{"formula": "WOF4", "sg": "P-1", "xc": "HSE06, corrected for spin-orbit coupling", "remark": "it relaxed far from the starting structure", "formation energy from the elements [eV/atom]": -2.62, "experimental value": "WOF4 (C2/m): formation enthalpy = -333.3 kcal/mol, or -2.409 eV/atom (298 K)"}
{"formula": "A15 GaMo3", "xc": "OFR2", "formation energy from the elements [eV/atom]": -0.17, "experimental value": "formation enthalpy = -66.4 kJ/mol (powder, high-temperature direct synthesis calorimetry)"}